First-principles data

KSnTa2O6 (Fm-3m) / DFT-HSE06 / calculated energy band gap: 0.00 eV
Hf4VC2N3 (I4mm) / HISS / calculated energy band gap: 0.00 eV
Pt2Te3 (R-3m) / HSE06+D3(BJ) / calculated energy band gap: 0.00 eV
SrIn2O4 (R-3m) / r²SCAN+rVV10 / calculated energy band gap: 1.28 eV [lab value: SrIn2O4 (orthorhombic, Pnma): band gap 3.8 eV (powder, UV-vis diffuse reflectance)]
Cu5Al4 (I4/mmm), -1% uniaxial strain along [100] / mBEEF / calculated energy band gap: 0.00 eV
SrCd6As2 (P4/mmm), at 3 GPa / DFT-HSE06 / calculated energy band gap: 0.00 eV
Ca2NbN3 (C2/c), -1% biaxial strain in the (010) plane / B1WC / calculated energy band gap: 3.35 eV
Mn4Co5 (I4/mmm) / HSE03 / calculated energy band gap: 0.00 eV